InBAs2 in P-4m2, no. 115 by PET-OMAD-S (machine-learned potential) (remark: without LO-TO splitting) → highest zone-center phonon frequency 566 cm⁻¹
Na3LuV2O8 in P2_1/c, no. 14 by DFT-r2SCAN → largest spin moment on one atom 0.000 μB
H12CuSnN2O6 in P-1, +1.5% biaxial strain in the (100) plane by rev-vdW-DF2 → volume 7.9 Å³ per atom [observed: unstrained H12CuSnN2O6 (P-1): volume 7.88 Å³/atom (diffraction)]
Zn7S4Se3 in R3m, no. 160, under biaxial strain of -2.4% in the (0001) plane by DFT-PBEsol → volume 19.9 Å³ per atom